Task: estimate the HSEsol result for ScGaN2 (R3m).
Answer: calculated E_gap 3.04 eV

Task: estimate the HSE06 result for Na3H6TaO7 (R3) (+1.6% biaxial strain in the (0001) plane).
Answer: calculated E_gap 5.87 eV

In experiments on Ta2O5 (phase not stated) at ambient pressure, the band gap is 3.9 eV.
Task: estimate the HSE06@PBE result for B-ditantalum pentoxide (at 4 GPa).
Answer: calculated E_gap 5.10 eV

Task: estimate the HSEsol result for NaLaHf2O6 (Cmmm).
Answer: calculated E_gap 4.31 eV

Task: estimate the PBE result for Ni2InSn (Fm-3m) (-1% biaxial strain in the (001) plane).
Answer: calculated E_gap 0.00 eV

Experiment gives LiTaO3 (R3c) an optical gap of 4.64 eV (single crystal, optical absorption).
Q: What does PBE0@PBE give for ferroelectric lithium metatantalate (R3c)?
A: The calculated E_gap is 6.33 eV.

Task: estimate the r2SCAN result for SnSiO4 (Pc) (+3% uniaxial strain along [010]).
Answer: calculated E_gap 3.73 eV

Q: What does LDA give for GaB2N3 (Fmm2)?
A: The calculated E_gap is 2.72 eV.